- Ru1 Zr4 [I4/m, tetragonal]: r2SCAN line resistivity at 8 nm linewidth and 300 K (square cross-section, r2SCAN with any spin-orbit coupling correction) 47.6 uOhm cm, Drude relaxation time at room temperature (r2SCAN, with any spin-orbit correction) 4.8 fs, phonon-limited resistivity at 77 K from the Ziman formula (r2SCAN, including any spin-orbit correction) 9.96 uOhm cm, plasma frequency (r2SCAN, with any SOC correction) 4.21 eV, relative increase in electron-phonon resistivity with temperature at room temperature in r²SCAN (spin-orbit correction included, if any) 0.354 % per K, ρ_max/ρ_min over crystal directions 1.85
- K1 Pb4 S5 [I4/m, tetragonal]: r²SCAN+rVV10 formation energy from the elements -0.7 eV atom⁻¹
- Ba5 O6 Y1 [C2/m, monoclinic]: rev-vdW-DF2 cell volume per atom 19 Å^3/atom
- In1 Sc3 Se6 [R3, rhombohedral]: r²SCAN's bands fitted to HSE06's (with spin-orbit coupling) HSE06+SOC band gap of the bands used 1.57 eV
- ZrTaC2 [I41/amd]: r2SCAN magnetization M 0.0 μ_B/atom
- Cr1 La3 S7 Zn1 [P6_3, hexagonal]: HSE06 calculated lowest direct bandgap 2.03 eV
- α-strontium metasilicate [C2/c, monoclinic], temperature: 300, mass of: Sr, mass: 40.1: Boltzmann equation in r²SCAN, with Sr's mass set to 40.1 directionally averaged κ_L at room temperature from the r2SCAN phonon BTE with one element's mass altered 3.49 W/mK, largest eigenvalue of κ_lat (r2SCAN, phonon BTE, T = 300 K, one element's mass altered) 4.29 W/mK, κ_lat along the lowest-conductivity axis (T = 300 K, BTE, r²SCAN, mass of one atomic species changed) 3.10 W/mK, r2SCAN-BTE phonon thermal conductivity anisotropy factor (highest/lowest direction) at room temperature after changing the atomic mass of one element 1.38, r2SCAN BTE isotope-pure κ_ph at room temperature, averaged over directions, with one element assigned a different mass 3.50 W/mK, mean relative phonon linewidth at room temperature (BTE, r2SCAN, one element's mass changed) 2.40 %
- Co5 Ge1 Mn6 [Cmmm, orthorhombic]: PBEsol minimum eigenvalue of the electron-phonon resistivity tensor ρ_e-ph at room temperature 19.02 uOhm cm, average phonon-limited current spin polarization 14 %, magnitude of the mean phonon-limited current spin polarization 14 %, max. current spin polarization P_max over all directions (e–ph scattering only) 18 %
- Y2Ge [P-62m]: PBEsol formation energy from the elements -0.7 eV atom⁻¹
- orthorhombic indium monosulfide: AMSET without the carriers' screening of phonons (r²SCAN's bands fitted to HSE06's, with spin-orbit coupling) relative contribution of polar optical phonons to hole scattering in the pure crystal at 600 K 95 %, p-type power factor anisotropy at 600 K (AMSET, best-axis peak over worst-axis value at the same doping) 3.6, maximum p-type power factor along the best axis at 600 K from AMSET 9.6 μW/(cm K²), σ (p = 10¹⁹ cm⁻³, 600 K, AMSET) 34 S/cm, μ_h (p = 10¹⁹ cm⁻³, 600 K, AMSET) 21 cm² V⁻¹ s⁻¹
- B2 Cr1 Ta2 [P4/mbm, tetragonal]: r2SCAN bulk modulus B_0 295 GPa
- tetragonal double perovskite Sr2CaWO6(110) surface: r2SCAN γ_surf 1.0 J m⁻²
- Li2BaGeTe4 [I-42m]: HSE06 calculated E_gap 0.9 eV
- Li2 Pt2 Sn1 [P-3m1, trigonal]: r²SCAN+rVV10 modulus of rigidity (G) 26 GPa, Young's modulus (Y) 70 GPa
- weberite lead antimonate [Ima2, orthorhombic]: r²SCANh calculated lowest direct bandgap 3.40 eV, density ρ 8.31 g/cm^3, E_compound − E_competing phases 5 meV per atom
- zinc blende indium antimonide, temperature: 300: Boltzmann equation in the hybrid HSE06 HSE06 lattice thermal conductivity κ_lat at room temperature, averaged over x, y and z 17.11 W/mK, phonon thermal conductivity κ_ph in the direction where it is lowest, from the Boltzmann equation with HSE06 at room temperature 17.11 W/mK, HSE06 Boltzmann-transport lattice thermal conductivity anisotropy (highest/lowest direction) at room temperature 1.00, average frequency-normalised phonon broadening at room temperature at the HSE06 level 0.9 %, off-diagonal share of the lattice thermal conductivity at room temperature in an HSE06 BTE calculation 0.60 % [experiment: thermal conductivity 16 W/(m K) (sphalerite, 300 K)]
- Cu1 Ga1 Mg1 Te3 [Cm, monoclinic]: r²SCAN+rVV10 phonon thermal conductivity κ_ph in the direction where it is highest, from the Boltzmann equation with r2SCAN at room temperature 8.81 W/mK
- Bi2 O1 S2 [P4/nmm, tetragonal]: HSE06 calculated E_gap 1.3 eV [experiment: band gap 0.99 eV (tetragonal layered, CeOBiS2 type, powder, diffuse reflectance)]
- BaGeTeO6 [P312]: HSE06 cell volume per atom 15 Å^3/atom
- copper aluminum ditelluride [I-42d, tetragonal]: HSE06+D3 calculated E_gap 2.3 eV [experiment: band gap 2.06 eV]
- Hf3 N1 Pt1(001) surface [Pnma, orthorhombic]: r2SCAN (remark: perhaps lowered by a distortion) γ_surf 2.3 J m⁻²
- Cu1 Nb1 O3 [C2/m, monoclinic]: HSE06 cell volume per atom 14 Å^3/atom [experiment: volume 13.54 Å³/atom (diffraction)]
- Co3 Cu3 O12 Te2 [I2_13, cubic]: r²SCAN+U modulus of rigidity (G) 60 GPa, Young's modulus (Y) 160 GPa
- Cd1 Te5 Zn4 [I-4, tetragonal], temperature: 300: r2SCAN phonon thermal conductivity κ_ph in the direction where it is highest, from the Boltzmann equation with r2SCAN at room temperature 8.30 W/mK, isotopically pure average lattice thermal conductivity at room temperature (r2SCAN, BTE) 8.25 W/mK, Γ_4ph/Γ_total of heat-carrying phonons at room temperature (r2SCAN, BTE) 16.3 %, thermal-conductivity-weighted median phonon mean free path at room temperature from r2SCAN BTE calculations 195.0 nm, lattice thermal conductivity along the a axis at room temperature from the Boltzmann transport equation with r2SCAN 8.30 W/mK, lattice contribution to the thermal conductivity along b at room temperature (Boltzmann transport, r2SCAN meta-GGA) 8.30 W/mK
- Hf1 Lu4 N4 [I4/m, tetragonal]: Eliashberg theory (on r²SCAN's linear response, with PBEsol's spin-orbit correction) r2SCAN electronic specific heat coefficient γ, including any spin-orbit correction 7.39 mJ/(mol K²), r2SCAN superconducting critical temperature from the anisotropic Eliashberg equations with any spin–orbit coupling (SOC) correction applied 0.3 K, λ_ep 0.36, superconducting critical temperature T_c (isotropic Migdal–Eliashberg, r2SCAN, with any spin–orbit coupling correction) 0.2 K, clean-limit λ_L (r2SCAN, SOC-corrected where applicable) 66 nm, intrinsic coherence length ξ_0 (r²SCAN, SOC-corrected where applicable) 2567 nm
- S1 Se2 Zr2(010) surface [C2/m, monoclinic]: r2SCAN γ_surf 0.5 J m⁻²
- potassium dithionate [P321, trigonal]: r²SCAN+rVV10 bulk modulus B_0 20 GPa
- Ba1 O6 Te2(110) surface [Cmcm, orthorhombic]: r2SCAN γ_surf 0.6 J m⁻²
- RuAgSn4 [I422]: r²SCAN+rVV10 bulk modulus B_0 104 GPa
- barium tetrafluoroborate [C2/m, monoclinic], no spin: r2SCAN cell volume per atom 13 Å^3/atom [experiment: Ba(BF4)2 (C2/m): volume 12.61 Å³/atom (200 K, diffraction)]
- Cu1 Ni1 Sc1 [Cmcm, orthorhombic]: r2SCAN minimum eigenvalue of the electron-phonon resistivity tensor ρ_e-ph at room temperature 17.55 uOhm cm
- Ga1 Tb1 [Cmcm, orthorhombic]: r2SCAN (remark: 4f moments left out) magnetization M 0.1 μ_B/atom [experiment: saturation moment per atom 4.5 μB (CrB type)]